DFT results

Calculations on ordered ZnS0.25Te0.75 in No. 8 with r2SCAN+SOC yield an average electron effective mass of 0.15 mₑ.
With rMS-RPBEl, we obtain for CaLaPt4 intermetallic in No. 71 a N(E) within ~0.2 eV of E_F of 0.786 states/eV per atom.
With DFT-r2SCAN, we obtain for Al4P2AsSb in No. 25 a V/N of 23.1 A^3/atom.
With HISS, we obtain for HfTi3C4 in Cmmm (on the lattice of NbTi3C4) a calculated band gap E_g of 0.00 eV.
Calculations on cesium potassium cerium chloride (CsK2CeCl6) in No. 146 with DFT-r2SCAN (remark: without LO-TO splitting) yield a highest-frequency Γ mode without LO–TO splitting of 243 1/cm.
Calculations on tantalum niobium molybdenum carbide (TaNbMo2C3) in No. 160 with DFT-PBEsol yield a V/N of 11.6 A^3/atom.
Measurements on unstrained BN (zinc blende, F-43m) find a highest zone-centre phonon of 1055 cm⁻¹ (UV Raman). Calculations on BN in F-43m (+3.6% uniaxial strain along [001]) with PBEsol+D3 (remark: without LO-TO splitting) yield a highest-frequency Γ mode without LO–TO splitting of 1066 1/cm.
Calculations on ordered LuCl1.5I1.5 in No. 174 (at the lattice parameters of La2Cl3I3) with DD-RSH-CAM yield a calculated direct band gap of 4.861 eV.
Calculations on chromium iron scandium nitride (CrFe2ScN) in No. 123 with r2SCAN+SOC yield a magnetization M of 0.28 μ_B/atom.
Calculations on Pd4AuIn intermetallic in No. 12 (pressurized to 9 GPa) with DFT-r2SCAN yield a N(E) within ~0.2 eV of E_F of 0.389 states/eV per atom.
With DFT-r2SCAN, we obtain for magnesium cadmium zinc telluride (Mg2CdZnTe4) in No. 115 (pressurized to 3 GPa) a V/N of 30.8 A^3/atom.
In experiments on unstrained Sr3SiO5 (P4/ncc), the refractive index is 1.785 (at 589 nm, least principal value). With G0W0+BSE, we obtain for Sr3SiO5 in No. 215 (at the lattice parameters of Ba3SiO5) a 589 nm refractive index with excitonic contributions included of 1.811.
With DFT (LDA), we obtain for RhNi7 in Fm-3m a N(E) within ~0.2 eV of E_F of 1.856 states/eV per atom, a spin polarization near E_F of -55.64 % and a maximum spin magnetic moment on a single atom of 0.764 Bohr magnetons.
Experiment gives Rb2PdF6 (Fm-3m) a volume of 17.48 Å³/atom (diffraction). With SevenNet-l3i5+D3(BJ) (machine-learned potential), we obtain for rubidium palladium fluoride (Rb2PdF6) in No. 225 a V/N of 17.6 A^3/atom.
With SevenNet-0 (machine-learned potential), we obtain for Mg3Zn3GeS8 in No. 12 a lowest zone-center optical phonon frequency (negative if imaginary) of 39.99 1/cm.
With DFT-HSE06, we obtain for Cs2LiAgThO4 in No. 8 (remark: without LO-TO splitting) a highest-frequency Γ mode without LO–TO splitting of 599 1/cm.
Calculations on WCo8 intermetallic in No. 139 with DFT-r2SCAN (remark: doubtful) yield a formation energy from the elements of 0.12 eV per atom.
With DFT (LDA), we obtain for Ti2N in Cmcm a calculated band gap E_g of 0.00 eV.
Calculations on LaAlPAs in No. 160 with MACE-MPA-0+D3(BJ) (machine-learned potential) yield a V/N of 28.1 A^3/atom.
Calculations on gold scandium sulfide (AuScS2) in No. 166 with DFT-r2SCAN yield a calculated band gap E_g of 1.43 eV.
With DFT-PBEsol, we obtain for Ta2NbMo5 intermetallic in No. 12 a N(E) within ~0.2 eV of E_F of 0.497 states/eV per atom, a G_H of 103.3 GPa, a VRH-averaged elastic modulus E of 272.2 GPa, a ν (Hill average) of 0.318, an isotropic aggregate V_P of 5.664 km/s and a S-wave velocity of the polycrystalline material of 2.926 km/s.
With EAM (force field), we obtain for W2Mo intermetallic in No. 123 a V/N of 15.9 A^3/atom.
With DFT-r2SCAN, we obtain for ordered Cd0.6Zn0.4Te in No. 160 (+1.5% [11-20] uniaxial strain) (remark: without LO-TO splitting) a highest-frequency Γ mode without LO–TO splitting of 185 1/cm.
Calculations on MgAu2F8 in C2/m (-4.5% biaxial strain in the (001) plane) with TASK yield a calculated band gap E_g of 2.56 eV.